DFT results

formula, symmetry, case, theory, calculated minimum direct energy gap [eV], experiment
wurtzite BeO, "P6_3mc, No. 186", P = 3 GPa, GW (G0W0@PBE), 10.54, "BeO (P63mc) at ambient pressure: band gap 10.59 eV (ground-state structure, not zinc-blende; at Γ)"
rock-salt MgS, "Fm-3m, No. 225", -, HSE06@PBE, 4.966, -
Al3 N1 P2, "P3m1, No. 156", ε_biax = -0.8% in the (11-20) plane, HSE06, 0.940, -
B2 N1 P1, "P-4m2, No. 115", "under uniaxial strain of +1% in the [001] direction, other dimensions fixed", GFN1-xTB (tight binding), 3.243, -
zinc-blende BeSe, F-43m, -, mBJ, 5.628, "smallest direct gap 5.5 eV (zincblende, direct gap at zone centre)"
c-BAs, -, -, HSE06, 4.176, "smallest direct gap 4.12 eV (298 K, ellipsometry)"
Ga1 Li1 O2, "I4_1/amd, No. 141", -, HSE06, 5.568, "Ga1 Li1 O2 (Pna21): optical gap 5.6 eV (at an unstated temperature, on a sample made by ion exchange)"
diamond cubic Si, Fd-3m, -, PBE, 2.558, "smallest direct gap 3.4 eV (diamond, approximate)"